Simulation summary

[revTPSS] 1T-VSe2 (P-3m1, #164): m_spin(V) = 0.69 Bohr magnetons
[B3LYP] orthorhombic Nb2Sr2O7 (Cmc21, #36): ε∞ = 4.03
[DFT-PBE] monoclinic ZnLiPO4 (Cc, #9): V/N = 12.5 Å3/atom; vs observed: volume = 12.02 Å³/atom (diffraction)
[HSEsol] spinel CdFe2O4 (Fd-3m): V/N = 11.5 Å3/atom
[r²SCAN+rVV10] Magnéli phase V5O9 (P-1): m_spin(V) = 1.28 Bohr magnetons
[revTPSS] FeB-type LaSi: V/N = 25.2 Å3/atom; vs observed: volume = 25.16 Å³/atom (diffraction)
[DFT (LDA)] Co2Si (Pnma): V/N = 10.0 Å3/atom; vs observed: volume = 10.89 Å³/atom (diffraction)
[HSE06+D3] skutterudite RhSb3: V/N = 23.7 Å3/atom; vs observed: volume = 24.59 Å³/atom (diffraction)
[hybrid DFT (HSE06)] monoclinic LaSbS2Br2 (P21/c, #14), structure from r2SCAN with the rVV10 vdW correction: calculated bandgap energy = 2.99 eV
[vdW-DF2] C15 HfCo2 (Fd-3m): m_spin(Hf) = 0.12 Bohr magnetons, m_spin(Co) = 0.72 Bohr magnetons
[DFT (LDA)] InHf2C MAX phase: V/N = 16.8 Å3/atom
[rev-vdW-DF2] orthorhombic LiBH4 (Pnma, #62): lattice constant a = 7.068 Å, cell length b = 4.362 Å, cell length c = 6.576 Å
[vdW-DF3-opt2] chalcopyrite AlCuS2: B0 = 85 GPa; vs observed: bulk modulus = 94 GPa (chalcopyrite)
[QSGW] tetragonal Pb3O4, geometry: r2SCAN: calculated direct band gap = 3.28 eV
[r²SCANh] C-type Sc2O3: V/N = 11.8 Å3/atom; vs observed: volume = 11.80 Å³/atom (diffraction)
[DD-r²SCANH with spin-orbit coupling] tetragonal ThOSe (P4/nmm, #129), geometry: r2SCAN: calculated bandgap energy = 1.72 eV; vs observed: band gap = 1.65 eV (single crystal, single-crystal optical absorption)
[optB86b-vdW] hcp Tm (P63/mmc, #194) (remark: 4f moments left out): magnetic moment per atom = 0.00 μ_B/atom; vs observed: saturation moment per atom = 7.14 μB
[r²SCAN+rVV10] B1 KF: maximum Gamma-point phonon wavenumber with the LO-TO correction = 333 1/cm, ωLO(Γ) = 333 1/cm; vs observed: zone-centre LO phonon = 330 cm⁻¹
[OFR2] SnNb2C MAX phase: E_form = -0.51 eV/atom
[r²SCANh] titanite-type CaSi2O5: calculated direct band gap = 7.07 eV
[r²SCAN+rVV10] K2CrO4 (Pnma) (remark: the highest polar mode's): νTO(Γ) = 983 1/cm
[DFT-PBE] monoclinic SnBa2CsS4Cl (P21/c, #14): calculated direct band gap = 2.54 eV
[PBE0] Zr2SnC MAX phase (P63/mmc): V/N = 17.8 Å3/atom
[hybrid DFT (HSE06)] CaSiN2 (Pbca), on the r2SCAN structure: calculated bandgap energy = 4.76 eV; vs observed: optical gap = 4.5 eV (at an unstated temperature, by diffuse reflectance)
[vdW-DF2] GdFe3(BO3)4 (R32): m_spin(Gd) = 6.82 Bohr magnetons, m_spin(Fe) = 3.78 Bohr magnetons
[hybrid DFT (HSE06)] kyawthuite (BiSbO4): V/N = 13.2 Å3/atom; vs observed: volume = 12.86 Å³/atom (293 K, diffraction)
[B3LYP] AlTa4C3 MAX phase: B0 = 240 GPa; vs observed: bulk modulus = 261 GPa (high-pressure X-ray diffraction)
[B3LYP] tetragonal CuBaSeF (P4/nmm, #129): calculated direct band gap = 2.79 eV; vs observed: band gap = 3.0 eV (298 K, bulk sample, undoped)
[HSEsol] hexagonal Gd5Si3 (P63/mcm, #193): E_form = -0.75 eV/atom
[vdW-DF2] chalcopyrite FeAgSe2: E_form = -0.26 eV/atom
[DFT-PBEsol] orthorhombic ScTbO3 (Pnma, #62): V/N = 12.1 Å3/atom; vs observed: volume = 12.39 Å³/atom (diffraction)
[HISS] zircon-type VLuO4, geometry: r2SCAN: calculated bandgap energy = 5.18 eV; vs observed: band gap = 3.79 eV (normal-incidence reflectance maximum)